Task: estimate the GFN1-xTB (tight binding) result for GeSn9 (R3m) (remark: without LO-TO splitting).
Answer: top optical phonon 226 cm-1

Q: What does DFT-r2SCAN give for TaLaBa₂O₆ (R-3) (remark: without LO-TO splitting)?
A: The top optical phonon is 785 cm-1.

Task: estimate the DFT-HSE06 result for 3R-silver gallium oxide ([11-20], [0001] shear strain component = +4.5%) (remark: without LO-TO splitting).
Answer: top optical phonon 673 cm-1
In the lab, unstrained AgGaO2 (3-layer polytype, R-3m) shows a highest zone-centre phonon of 674 cm⁻¹ (powder, Raman).

Task: estimate the DFT-HSE06 result for PdTiZr (P4/nmm) (remark: without LO-TO splitting).
Answer: top optical phonon 305 cm-1

Q: What does DFT-PBEsol give for In₂YNaBr₆ (R3) (remark: without LO-TO splitting)?
A: The top optical phonon is 186 cm-1.

Q: What does rVV10 give for Bi₃SbSe₂Te₄ (R3m) (+1.5% [1-100] uniaxial strain) (remark: without LO-TO splitting)?
A: The top optical phonon is 157 cm-1.

Q: What does DFT-r2SCAN give for PbCdSn₄S₂Te₄ (Cm) (remark: without LO-TO splitting)?
A: The top optical phonon is 255 cm-1.

Q: What does MACE-MPA-0 (machine-learned potential) give for Zn₂CdSTe₂ (I-4m2) (remark: without LO-TO splitting)?
A: The top optical phonon is 235 cm-1.

Task: estimate the DFT-r2SCAN result for GaYNa₂S₄ (I-4) (remark: without LO-TO splitting).
Answer: top optical phonon 349 cm-1

Q: What does PET-MAD-S 1.6+D3(BJ) (machine-learned potential) give for Ga4Al4TeSe7 (P3m1) (+2% uniaxial strain along [11-20]) (remark: without LO-TO splitting)?
A: The top optical phonon is 439 cm-1.

Q: What does DFT-r2SCAN give for PbSiTeO6 (P312) (on the lattice of PbGeTeO6) (remark: without LO-TO splitting)?
A: The top optical phonon is 718 cm-1.

Q: What does DFT-r2SCAN give for chalcopyrite magnesium silicon arsenide (remark: without LO-TO splitting)?
A: The top optical phonon is 392 cm-1.

Q: What does DFT-r2SCAN give for ordered AlP₀.₆Sb₀.₄ (R3m) (remark: without LO-TO splitting)?
A: The top optical phonon is 451 cm-1.

Task: estimate the r2SCAN+D3(BJ) result for Pt₂ZrSSe₅ (P3m1) (remark: without LO-TO splitting).
Answer: top optical phonon 317 cm-1

Task: estimate the HSE06+D3(BJ) result for alpha-selenium(IV) oxide (remark: without LO-TO splitting).
Answer: top optical phonon 973 cm-1

Q: What does MACE-MPA-0 (machine-learned potential) give for MoTiGe (I4/mmm) (remark: without LO-TO splitting)?
A: The top optical phonon is 244 cm-1.

Task: estimate the DFT-HSE06 result for calcium indate (CaIn₂O₄) (Cmcm) ((100)-plane biaxial strain: +0.5%) (remark: without LO-TO splitting).
Answer: top optical phonon 630 cm-1

Task: estimate the DFT-HSE06 result for MgZr2Rh (P4mm) (remark: without LO-TO splitting).
Answer: top optical phonon 285 cm-1

Task: estimate the DFT-r2SCAN result for Ag₂Cs₂SeTe (P-6m2) (constrained to the Rb₂Ag₂SeTe lattice) (remark: without LO-TO splitting).
Answer: top optical phonon 160 cm-1

Task: estimate the DFT-r2SCAN result for Tl₂SeSO₅ (P1) (constrained to the Cs₂SeSO₅ lattice) (remark: without LO-TO splitting).
Answer: top optical phonon 1081 cm-1

Task: estimate the MACE-MPA-0 (machine-learned potential) result for Bi₂YLa (R-3m) ((10-10) in-plane biaxial strain of +1%, no out-of-plane cell relaxation) (remark: without LO-TO splitting).
Answer: top optical phonon 151 cm-1

Q: What does DFT-HSE06 give for BaAgAuF6 (C2) (remark: without LO-TO splitting)?
A: The top optical phonon is 628 cm-1.

Q: What does DFT-PBEsol give for Sn₆Cu₃NiCo₂ (R-3) (pressure: 16 GPa) (remark: without LO-TO splitting)?
A: The top optical phonon is 315 cm-1.

Task: estimate the PET-MAD-S 1.6 (machine-learned potential) result for InLuSe₂ (R3m) ((0001)-plane biaxial strain: +1%) (remark: without LO-TO splitting).
Answer: top optical phonon 165 cm-1